DFT results

At the DFT (PBEsol) level, SnCaF₆ in P312, trigonal shows a volume of 15.5 Å³/atom.
At the SevenNet-l3i5 (machine-learned potential) level, MoNbV₂C₃ in R3m, rhombohedral shows a shear modulus (Hill average) of 66.89 GPa, a Young's modulus (Hill average) of 182.0 GPa, an elastic constant C11 of 325.5 GPa, an elastic constant C12 of 166.6 GPa, an elastic constant C13 of 168.3 GPa and an elastic constant C33 of 295.1 GPa.
According to r2SCAN+D3(BJ), titanium triselenide in P2₁/m, monoclinic has a formation energy of -0.97 eV/atom.
At the WC level, gallium antimonide-I (at 2 GPa) shows a calculated smallest direct gap of 0.216 eV. As measured, GaSb (zinc blende, F-43m) at ambient pressure has a band gap of 0.72 eV (300 K, optical absorption).
At the AM05 level, Mg2Ge in P-62m (remark: doubtful: it includes the strain energy of another functional's geometry) shows an energy relative to the Fm-3m structure of 20.97 meV/atom.
At the SevenNet-0 (machine-learned potential) level, B6N5As in Pmm2 shows a formation energy of -0.61 eV/atom.
According to optB86b-vdW, RhCoCs₂S₄ in Imm2, orthorhombic has a magnetic moment of 0.15 μB/atom.
At the DFT (PBEsol) level, LaTlO3 in P63/mmc (on the lattice of LaInO3) (remark: without LO-TO splitting) shows a highest zone-center phonon of 597 cm-1.